{"compound": "wurtzite ZnTe", "space_group": "P63mc", "method": "GW (G0W0 from r2SCAN)", "computed Eg [eV]": 2.5, "lab value": "ZnTe (P63mc): band gap 2.3 eV (nanostructure, micro-photoluminescence of single nanowires at room temperature)"}
{"compound": "BaPdGaSi2", "space_group": "I4mm", "method": "hybrid DFT (HSE06)", "elastic modulus C33 [GPa]": 114.3, "elastic modulus C44 [GPa]": 46.37, "polycrystalline Poisson's ratio ν (Hill average)": 0.275, "polycrystalline longitudinal sound velocity [km/s]": 4.613, "transverse elastic wave velocity in the polycrystal [km/s]": 2.571, "Debye temperature (elastic) [K]": 310.8}
{"compound": "Ge3S2Se3Te", "space_group": "P3m1", "system": "fixed Hf3S2Se3Te cell", "method": "r2SCAN+rVV10", "remark": "without LO-TO splitting", "top zone-centre optical mode [cm-1]": 321}
{"compound": "delafossite CoO2Pd", "system": "at 2.5 GPa", "method": "DFT (LDA)", "volume [Å^3/atom]": 10}